Pb₄S₂SeTe (R3m, No. 160) / r²SCAN0 / computed direct band gap 1.720 eV
ordered Hf₀.₅Zr₀.₅O₂ (Pmmn, No. 59) / HSE06@PBE / computed direct band gap 6.209 eV
Ga₂AlP₃ (P3m1, No. 156), (112̄0) surface plane, thickness t = 5.7 Å / DFT-LDA / computed direct band gap 0.525 eV
Bi₂O₂Se (I4/mmm, No. 139), (101) surface plane, thickness t = 3.7 Å / HSE06@PBE / computed direct band gap 2.805 eV
rutile TiO₂, (001) surface plane, thickness t = 4.4 Å / DFT (PBE) / computed direct band gap 1.437 eV; vs lab value: bulk TiO2 (rutile, P42/mnm): smallest direct gap = 3.2 eV
MgO (Fm-3m), (001) surface, 8.4 Å film / HSE06@PBE / computed direct band gap 5.155 eV; vs lab value: bulk MgO (Fm-3m): band gap = 7.7 eV (approximate)
Al₃InP₂Sb₂ (Cm, No. 8), (010) surface plane, thickness t = 8.4 Å / DFT (PBEsol) / computed direct band gap 1.255 eV
TlInS₂-III, (112̄0) surface plane, thickness t = 5.7 Å / DFT (PBEsol) / computed direct band gap 1.018 eV; vs lab value: bulk TlInS2 (monoclinic layered, C2/c): smallest direct gap = 2.28 eV (300 K, optical measurements)